Simulation summary

| Compound | Space group | Case | Functional | Remark | Result | expt. |
|---|---|---|---|---|---|---|
| Ga₄Sb₃Bi | P-4m2 | - | DFT (PBE) | - | formation energy from the elements -0.10 eV atom⁻¹ | - |
| BiSb | P6₃/mmc | - | PET-OMat-S (machine-learned potential) | - | energy per atom referenced to the P2/m structure 104.8 meV/atom | - |
| hexagonal Pd₂Ge | - | (0001) biaxial strain, ε = -1.5% | DFT (PBEsol) | - | a-axis lattice constant 6.602 Å; unit cell dimension c 3.501 Å; ρ 10.76 g/cm^3; ⟨d_NN⟩ 2.505 Å; distance from germanium to the closest atom in its first coordination shell 2.452 Å; first-shell Ge bond distance (max.) 2.681 Å | unstrained Pd2Ge (Fe2P type, P-62m): density 10.69 g/cm³ (X-ray density); unstrained Pd2Ge (Fe2P type, P-62m): a = 6.673, c = 3.386 Å |
| 2H-WSe₂ | - | +2% [11-20] uniaxial strain | DFT-LDA | - | lowest zone-centre optic mode frequency (negative when imaginary) 28.34 cm-1 | - |
| TaSi₃C₄ | P3m1 | - | DFT-LDA | doubtful: the average over energy may be far from the value at the Fermi level itself, and can even change the other way | density of states within about 0.4 eV of the Fermi energy 0.156 states/eV per atom | - |
| KYTi₂O₆ | P4/mmm | pressure: 3 GPa | DFT (PBE) | - | volumetric strain -1.643 % | - |
| Ti3Nb3SnSb | R3 | - | PET-OMat-S (machine-learned potential) | - | bulk modulus B_0 130 GPa | - |
| MnCoSb₄ | P2/m | - | r2SCAN meta-GGA | - | electronic DOS g(E_F) 0.339 states/eV per atom; spin polarization near the Fermi level -47.41 %; highest spin moment of any atom 2.731 μB | - |
| IrPt₂NiSi₄ | Pm | - | DFT (PBEsol) | - | a-axis lattice constant 5.391 Å; b-axis length 3.493 Å; unit cell dimension c 5.927 Å; ρ 11.21 g/cm^3; ⟨d_NN⟩ 2.375 Å; angle between the a and c axes of the conventional cell 90.04 degrees | - |
| K₂HgZnAs₂ | P-6m2 | - | DFT (PBEsol) | - | a-axis lattice constant 4.382 Å; unit cell dimension c 10.06 Å; ρ 4.904 g/cm^3; ⟨d_NN⟩ 2.868 Å | - |
| Li₇Pb₂ | Cmmm | -0.75% [100] uniaxial strain | PET-OMat-S (machine-learned potential) | - | cell volume per atom 18.6 Å^3/atom | unstrained Li7Pb2 (P-3m1): volume 18.66 Å³/atom (diffraction) |
| Zn₂SnGeO₆ | R3 | - | SevenNet-0 (machine-learned potential) | without LO-TO splitting | ω_max(Γ) 607 cm-1 | - |
| GaSb | - | uniaxial strain ∥ [001]: +3%, transverse dimensions constant | DFT (PBEsol) | - | ΔE vs. the undeformed cell 5.714 meV/atom; σ (uniaxial, tension positive) 2.291 GPa | - |
| HfTiV₄H₈ | I-4 | pressure: 4 GPa | r2SCAN meta-GGA | - | a-axis lattice constant 5.256 Å; unit cell dimension c 7.725 Å; ρ 6.820 g/cm^3; ⟨d_NN⟩ 1.805 Å; distance from hafnium to the closest atom in its first coordination shell 2.003 Å; first-shell Hf bond distance (max.) 2.022 Å | - |
| Nb2AsP | Imm2 | -2.25% biaxial strain in the (001) plane, other dimensions held | DFT (PBEsol) | - | density of states within about 0.2 eV of the Fermi energy 0.176 states/eV per atom; ΔE vs. the undeformed cell 27.11 meV/atom; average in-plane stress (tensile positive) -12.02 GPa | - |
| In3GaSb2P2 | Cmm2 | at 3 GPa | DFT (PBEsol) | - | cell volume per atom 26.9 Å^3/atom | - |
| hcp Ag | P63/mmc | - | GFN1-xTB (tight binding) | - | cell volume per atom 18.9 Å^3/atom | volume 17.81 Å³/atom (diffraction) |
| PbCdSSe | R3m | - | PET-OMat-S (machine-learned potential) | - | cell volume per atom 25.3 Å^3/atom | - |
| WMo₃ | Pmma | +2.4% [001] uniaxial strain | TPSS | - | computed energy gap 0.00 eV | - |
| Bi₂STe₂ | R3m | - | HSE06@PBE | - | computed energy gap 0.94 eV | Bi2STe2 (R-3m): band gap 0.22 eV (polycrystal, from the Seebeck coefficient against temperature) |
| Ag5CuBi2 | Pmm2 | - | r2SCAN meta-GGA | doubtful: it includes the strain energy of another functional's geometry | formation energy from the elements 0.13 eV atom⁻¹ | - |
| CoNi₂Si₆ | Immm | (001) biaxial strain, ε = -2.4% | DFT (PBE) | - | computed energy gap 0.00 eV | - |
| GeSi₇C₈ | R3m | - | SevenNet-l3i5 (machine-learned potential) | - | c44 107.1 GPa; ν (Hill average) 0.247; Vickers hardness predicted by an empirical model 18.86 GPa; v_L (polycrystal) 10.25 km s⁻¹; transverse elastic wave velocity in the polycrystal 5.943 km s⁻¹; Debye temperature from elastic constants 890.5 K | - |
| HgGeNAs | P3m1 | - | DFT (PBE) | - | computed energy gap 0.00 eV | - |
| NaSr₂SiI | P4mm | - | PBEsol+D3(BJ) | - | cell volume per atom 39.2 Å^3/atom | - |
| W₂GeSi₃ | Amm2 | (001) biaxial strain, ε = +1.6% | DFT (PBEsol) | - | first-shell W bond distance (max.) 2.681 Å; (001) out-of-plane strain -0.584 % | - |
| Sc3InYN5 | I4mm | - | PET-OMAD-S (machine-learned potential) | without LO-TO splitting | ω_max(Γ) 639 cm-1 | - |
| In₃AlSe₄ | I-42m | - | DFT (PBEsol) | - | formation energy from the elements -0.52 eV atom⁻¹ | - |
| MoSeS | C2/m | (100) biaxial strain, ε = -1% | DFT-LDA | - | computed E_g^dir 1.262 eV | - |
| GaAlSb2 | P3m1 | - | DFT (PBE) | - | cell volume per atom 30.1 Å^3/atom | - |
| GaAl₂Sb₃ | Imm2 | - | PET-MAD-S 1.6 (machine-learned potential) | - | cell volume per atom 29.4 Å^3/atom | - |
| ZrHf3Si4 | Pm | +2.4% biaxial strain in the (001) plane, other dimensions held | PET-OMat-S (machine-learned potential) | - | ΔE vs. the undeformed cell 20.18 meV/atom; average in-plane stress (tensile positive) 7.414 GPa | - |